## Be4IrAl (F-43m, #216)
LDA results
strong optical absorption onset E_onset at 10 μm⁻¹: 1.517 eV
reflectivity at 589 nm: 45.34 %
index of refraction at 589 nm: 4.746
k (589 nm): 1.310
index of refraction at 193 nm: 2.500
k (193 nm): 2.740

## L12 TiPt3 (Pm-3m)
LDA results
remark: doubtful: the average over energy may be far from the value at the Fermi level itself, and can even change the other way
mean density of states in a window of roughly ±0.4 eV centred on EF: 0.783 states/eV per atom

## Ti6SnPb (Pm-3, #200), SL with (m, n) = (1, 1)
PBEsol results
formation energy per atom: -0.24 eV per atom

## LiCuSiS3 (P1), 1 + 1 superlattice
SevenNet-0 (machine-learned potential) results
Debye temperature ΘD from the average sound velocity: 324.3 K

## LaAuAlGa2 (Imm2, #44)
SCAN+rVV10 results
remark: doubtful: it includes the strain energy of another functional's geometry
formation energy per atom: -0.88 eV per atom

## Cs4Cd4P2BiSb (P4mm, #99), SL with (m, n) = (1, 1)
OFR2 results
remark: doubtful: it includes the strain energy of another functional's geometry
formation energy per atom: -0.39 eV per atom

## L10 VRh
r2SCAN results
volume: 13.4 Å3/atom
experiment: volume = 13.58 Å³/atom (diffraction)

## CoPt2NiAl4 (Pmmm)
MGGAC results
magnetization M: 0.18 μB per atom

## Mg2Cd2SSe3 (Cm, #8)
PBEsol results
volume: 26.2 Å3/atom

## Mo6MgCd (P-4m2), 2 + 2 superlattice
HSE06 results
remark: doubtful: the average over energy may be far from the value at the Fermi level itself, and can even change the other way
mean density of states in a window of roughly ±0.4 eV centred on EF: 0.520 states/eV per atom

## MgCdY6Al4 (P4/mmm, #123), SL with (m, n) = (2, 2)
r2SCAN results
remark: doubtful: differences from other cells or methods may come from unequal k-meshes, smearings or other settings
unit-cell parameter a: 3.625 Å
unit-cell edge length c: 44.70 Å
Mg–neighbour distance averaged over the 14 closest atoms: 3.439 Å
Cd–neighbour distance averaged over the 14 closest atoms: 3.413 Å

## ScTiAu2 (P2/m, #10), SL with (m, n) = (2, 2)
r2SCAN results
mean density of states in a window of roughly ±0.4 eV centred on EF: 0.700 states/eV per atom
DOS spin polarization near EF: 15.16 %
arithmetic mean of the Voigt and Reuss shear moduli: 27.89 GPa
Young's modulus (Voigt–Reuss–Hill average): 77.94 GPa
largest local magnetic moment (spin contribution): 0.922 Bohr magnetons
Poisson's ratio (Hill): 0.397

## RuWO4 (Cmmm, #65), SL with (m, n) = (1, 1)
SCAN+rVV10 results
mean density of states in a window of roughly ±0.4 eV centred on EF: 0.411 states/eV per atom

## TaNb2SiGe (Cmmm, #65), SL with (m, n) = (2, 2)
PBEsol results
volume: 15.9 Å3/atom

## Sc3TiNiPt (Pmma), 2 + 2 superlattice
PBEsol results
ρ_calc: 6.939 g/cm³
avg. NN distance rNN: 2.747 Å
unit-cell parameter a: 4.543 Å
lattice constant b: 10.05 Å
unit-cell edge length c: 9.156 Å
Ni–neighbour distance averaged over the 13 closest atoms: 2.905 Å

## IrPtCu (C2/m, #12)
PBEsol results
volume: 13.7 Å3/atom

## Co2PtPdCuSi (Pmm2, #25), SL with (m, n) = (1, 1)
r2SCAN results
magnetization M: 0.53 μB per atom

## BaSrTi2O6 (Pmm2, #25), SL with (m, n) = (1, 1)
LDA results
remark: doubtful
harmonic mean of the directional hole effective masses: 1.246 m₀

## CsKRuI6 (F-43m), 1 + 1 superlattice
SevenNet-l3i5 (machine-learned potential) results
formation energy per atom: -0.85 eV per atom

## Ce2Au2SiGe (P3m1), 1 + 1 superlattice
r2SCAN+SOC results
magnetization M: 0.34 μB per atom

## Cr2B3 (Cmcm)
optPBE-vdW results
mean density of states in a window of roughly ±0.4 eV centred on EF: 0.662 states/eV per atom

## Si2Ge2N4SO (Cm, #8), SL with (m, n) = (1, 1)
DD-r2SCANH results
calculated band gap: 5.67 eV

## IrRhGe2 (Pmc21), 1 + 1 superlattice
r2SCAN results
ρ_calc: 11.90 g/cm³
avg. NN distance rNN: 2.478 Å
unit-cell parameter a: 3.446 Å
lattice constant b: 6.347 Å
unit-cell edge length c: 5.618 Å
Ir–neighbour distance averaged over the 10 closest atoms: 2.718 Å

## YLuCr2O8 (I-4m2, #119), SL with (m, n) = (1, 1)
HSE06 results
largest local magnetic moment (spin contribution): 0.999 Bohr magnetons